Calculated properties

When TaCSi in Fdd2 (at 1.5 GPa) is calculated with AM05, the electronic DOS in a window of about ±0.2 eV centered on the Fermi energy is 0.433 states/eV per atom.

When epsilon-tantalum nitride in #189 is calculated with LAK, the volume per atom is 12 Å³/atom. In the lab, it shows a volume of 11.34 Å³/atom (diffraction).

We ran GGA-PBEsol on a two-dimensional crystal of ordered InSe$_{0.75}$S$_{0.25}$ and found that its computed minimum vertical band gap is 1.603 eV.

We ran r²SCAN on Sr2HfSnO6 in Fm-3m and found that its ΔH$_f$ is -3.1 eV per atom.

We ran GGA-PBE on VNiSi$_4$ in #166 and found that its volume per atom is 14 Å³/atom.

We ran PBEsol+D3(BJ) on InGa$_2$As$_2$P in #156 and found that its volume per atom is 23 Å³/atom.

We ran LAK on ordered SnZr$_{0.5}$Hf$_{0.5}$O$_3$ in #25 and found that its volume per atom is 15 Å³/atom.

We ran r2SCAN+D3(BJ) on CuSn$_2$ZnO$_4$ in #99 (under 0.5 GPa pressure) and found that its length of lattice vector a is 3.806 Å, its c-axis length is 7.722 Å, its calculated density is 6.388 g/cm3, its average nearest-neighbour interatomic distance is 2.033 Å, its min. O–1NN distance is 1.933 Å and its maximum first-shell O–neighbour separation r$_{max}$ is 2.187 Å.

We ran GGA-PBEsol on Ni4GeSi3 in Pm (-2% biaxial strain in the (001) plane) and found that its electronic DOS in a window of about ±0.2 eV centered on the Fermi energy is 0.299 states/eV per atom, its energy relative to the unstrained structure is 8.896 meV/atom and its average of the two in-plane principal stresses (tension taken as positive) is -5.896 GPa.

When GeSb$_2$Se$_4$ in #119 (under 4 GPa pressure) is calculated with LDA, the length of lattice vector a is 5.510 Å, the c-axis length is 10.80 Å, the calculated density is 6.401 g/cm3, the average nearest-neighbour interatomic distance is 2.707 Å, the min. Se–1NN distance is 2.641 Å and the maximum first-shell Se–neighbour separation r$_{max}$ is 2.812 Å.

We ran r²SCAN on selenium in #12 and found that its volume per atom is 23 Å³/atom. As measured, Se (P21/c) has a volume of 30.28 Å³/atom (diffraction).

When ordered Ga$_{1.5}$Al$_{0.5}$O$_3$ in #8 (ε$_{biax}$ = +3% in the (001) plane, all other strains zero) is calculated with GGA-PBE, the computed minimum vertical band gap is 2.256 eV. Experiment gives Ga1.5Al0.5O3 (alloy, monoclinic beta, C2/m) a band gap of 5.15 eV (film, XPS energy loss onset).

We ran SCAN on gray As in R-3m and found that its computed energy gap is 0.0 eV. Measurements on As (grey amorphous) find a band gap of 1.2 eV (300 K).

When ordered SnS$_{1.75}$Se$_{0.25}$ in #160 ([1$\bar{1}$00] axis strained by +1.5%, remaining dimensions unchanged) is calculated with PBE0@PBE, the computed energy gap is 2.4 eV.

We ran GGA-PBE on GeSi2N4 in P21/m and found that its volume per atom is 11 Å³/atom.

We ran PET-OMat-S+D3(BJ) (machine-learned potential) on In$_4$Ga$_2$P$_3$As$_3$ in #8 and found that its Debye temperature Θ$_D$ from the average sound velocity is 283.6 K.

We ran LDA on CuInSSe in #24 (-1.5% biaxial strain parallel to (001)) and found that its length of lattice vector a is 5.476 Å, its cell parameter along the b axis is 5.491 Å, its c-axis length is 11.46 Å, its calculated density is 5.579 g/cm3, its average nearest-neighbour interatomic distance is 2.334 Å and its min. Se–1NN distance is 2.386 Å.

When ordered Bi$_2$S$_{1.5}$Te$_{1.5}$ in #12 is calculated with r2SCAN+rVV10, the calculated density is 6.946 g/cm3, the average nearest-neighbour interatomic distance is 2.853 Å, the length of lattice vector a is 20.93 Å, the cell parameter along the b axis is 4.197 Å, the c-axis length is 7.173 Å and the ∠(a, c) of the conventional cell is 93.97 degrees.

When RbLiTi4O8 in F-43m is calculated with RPBE, the magnetic moment is 0.1 Bohr magnetons per atom.

When LiCuSb in P63mc is calculated with PET-OMAD-S (machine-learned potential), the arithmetic mean of the Voigt and Reuss shear moduli is 24.16 GPa, the isotropic Young's modulus in the Voigt–Reuss–Hill (VRH) scheme is 64.63 GPa, the elastic stiffness coefficient c$_{11}$ is 114.5 GPa, the elastic stiffness coefficient c$_{12}$ is 53.65 GPa, the elastic stiffness coefficient c$_{13}$ is 45.54 GPa and the elastic stiffness coefficient c$_{33}$ is 86.39 GPa.

We ran HSE06@PBE on ordered W$_{0.5}$Mo$_{0.5}$O$_3$ in #103 (+1.5% axial strain in the [001] direction) and found that its computed energy gap is 2.5 eV.

When NbCoCu in Imma (+1.2% uniaxial strain along [001]) is calculated with GGA-PBEsol, the magnetic moment is 0.1 Bohr magnetons per atom.

When delta-titanium nitride (+2% axial strain in the [001] direction) is calculated with r2SCAN+D3(BJ)-ATM, the min. optical phonon freq. at Γ (imag. as negative) is 471.7 cm-1.

We ran GGA-PBEsol on Te$_2$Ta$_2$Se$_9$ in #43 and found that its volume per atom is 27 Å³/atom.

When Ag$_2$Al$_3$ in #164 is calculated with r²SCAN, the volume per atom is 18 Å³/atom.

We ran HSE06@PBE on a two-dimensional crystal of ordered AlSe$_{0.5}$S$_{0.5}$ (remark: doubtful) and found that its valence band maximum below the vacuum level is 6.6 eV.

We ran PET-OMat-S+D3(BJ) (machine-learned potential) on a two-dimensional crystal of ordered In$_{0.5}$Ga$_{0.5}$S$_{0.5}$Se$_{0.5}$ (ε$_{biax}$ = -1.5% in plane) and found that its energy relative to the unstrained structure is 3.721 meV/atom and its average in-plane stress (tensile positive) is -1.300 N/m.

We ran SevenNet-0 (machine-learned potential) on ordered Ga$_{1.5}$Al$_{0.5}$AsBi in #8 (cell parameters taken from Ga$_3$AlAs$_2$Sb$_2$) (remark: without LO-TO splitting) and found that its highest optical phonon frequency at Γ is 341 cm-1.

We ran LDA on AlBN$_2$ in #160 and found that its Debye temperature Θ$_D$ from the average sound velocity is 1092 K.

When zinc-blende gallium phosphide in #216 is calculated with MS2, the volume per atom is 20 Å³/atom. Experimentally, it has a volume of 20.24 Å³/atom (diffraction).

We ran GGA-PBE on MgGeN2 in R3m and found that its min. optical phonon freq. at Γ (imag. as negative) is 150.4 cm-1.

When La2Mg17 in R-3m is calculated with optB88-vdW, the electronic DOS in a window of about ±0.4 eV centered on the Fermi energy is 0.493 states/eV per atom.